BaSrCa₄P₂Bi₂ [I4mm] was studied in r²SCAN, where its atomic volume equals 37 Å3/atom.
Within r2SCAN+D3(BJ), C₈H₁₂S₄ [P-1] (under an applied pressure of 1.5 GPa) is found to have an atomic volume of 10 Å3/atom.
AgCdInSe₃ [Cm] (Cm chemical order, 57% hetero-pairs) was studied in SevenNet-l3i5+D3(BJ) (machine-learned potential), where its bulk elastic modulus equals 49 GPa.
Within HSE06, CsRbO₂ [C2] (C2 chemical order, 62% hetero-pairs) is found to have an atomic volume of 25 Å3/atom.
VNi3Si2 [P-6m2] was studied in GGA-PBEsol, where its ΔHf equals -0.3 eV atom⁻¹.
Within rigid-ion Morse (force field), SnSiO₄ [Pmma] is found to have an energy relative to the F-43m ordering of 37.11 meV atom⁻¹.
Within DD-RSH-CAM, YLuC₃N₆ [R3] (lattice fixed to that of LuScC₃N₆) is found to have a calculated minimum direct band gap of 6.333 eV and a median optical transition energy E_med of 9.751 eV.
Within r²SCAN, Y4CoCuS2 [Amm2] (+1.5% biaxial strain in the (001) plane) is found to have a unit-cell parameter a of 4.014 Å, a unit-cell parameter b of 3.906 Å, a c lattice constant of 21.91 Å, a density of 5.244 g/cc, an average nearest-neighbor distance of 2.682 Å and a minimum distance from Cu to its nearest neighbors of 2.483 Å.
Within r²SCAN, RuFeIr4 [Pmmm] is found to have a DOS within ~0.2 eV of EF of 0.907 states/eV per atom, a spin polarization near the Fermi level of -3.12 % and a largest atomic spin magnetic moment of 2.935 Bohr magnetons.
CrIr₇ [Fm-3m] was studied in LDA (remark: without LO-TO splitting), where its ω_max(Γ) equals 217 cm⁻¹.
Within GGA-PBEsol, TaTi2SiC4 [P3m1] (-4.5% biaxial strain in the (10-10) plane) is found to have a DOS within ~0.2 eV of EF of 0.262 states/eV per atom, an E_strain of 49.56 meV atom⁻¹ and an average in-plane stress (σxx + σyy)/2 (tensile > 0) of -14.04 GPa.
tetragonal CaTiO₃ [I4/mcm] (+1.6% uniaxial deformation along [100]) was studied in HSE06, where its atomic volume equals 11 Å3/atom. Measurements on unstrained CaTiO3 (I4/mcm) find a volume of 11.76 Å³/atom (298 K, diffraction).
Within HSE06, BaSrCrSnO6 [F-43m] (-3% biaxial strain in the (001) plane) is found to have a largest atomic spin magnetic moment of 1.943 Bohr magnetons.
Within SevenNet-l3i5 (machine-learned potential), In₆O₃N₂ [C2/m] is found to have an atomic volume of 15 Å3/atom.
Within r²SCAN, YHfPt₂ [P4/mmm] is found to have a density of 13.79 g/cc, an average nearest-neighbor distance of 2.880 Å, a unit-cell parameter a of 3.334 Å, a c lattice constant of 7.126 Å and an average distance from the Pt site to its 13 nearest neighbors of 3.081 Å.
Ag3NbS3Se [R3m] was studied in r²SCAN, where its atomic volume equals 28 Å3/atom.
Pd₃Co₂In₂ [C2/m] (biaxial ε∥ = -1.5%, (100) plane) was studied in GGA-PBEsol, where its unit-cell parameter a equals 8.631 Å, its unit-cell parameter b equals 4.015 Å, its c lattice constant equals 6.018 Å, its density equals 10.73 g/cc, its average nearest-neighbor distance equals 2.528 Å and its minimum distance from Pd to its nearest neighbors equals 2.607 Å.
Within PET-OMat-S (machine-learned potential), Sc₅Al₃ [I4/mcm] is found to have a Hill shear modulus of 32.07 GPa, an E_VRH of 82.69 GPa, a stiffness matrix element C11 of 134.8 GPa, a stiffness matrix element C12 of 47.01 GPa, a stiffness matrix element C13 of 33.00 GPa and a stiffness matrix element C33 of 101.8 GPa.
Cd₅Hg₂Te₇ [R3m] (biaxial ε∥ = -1.5%, (0001) plane) was studied in r²SCAN, where its E_strain equals 3.946 meV atom⁻¹ and its average in-plane stress (σxx + σyy)/2 (tensile > 0) equals -1.119 GPa.
TiWMoCo [Imm2] (-0.5% uniaxial deformation along [010]) was studied in r²SCAN, where its magnetic moment equals 0.4 Bohr magnetons per atom.
Sc₂Y₂GaN₅ [R-3m] was studied in PET-OMAD-S (machine-learned potential), where its ΔHf equals -1.6 eV atom⁻¹.
Pd₈Zn₃ [C2/m] was studied in r²SCAN, where its atomic volume equals 15 Å3/atom.
Within LDA, MnAl [P4/mmm] (parallel spins) is found to have an atomic volume of 12 Å3/atom.
Within LAK, SnGa₂GeP₄ [Fmm2] (lattice fixed to that of SnIn₂GeP₄) is found to have a DOS within ~0.2 eV of EF of 0.265 states/eV per atom.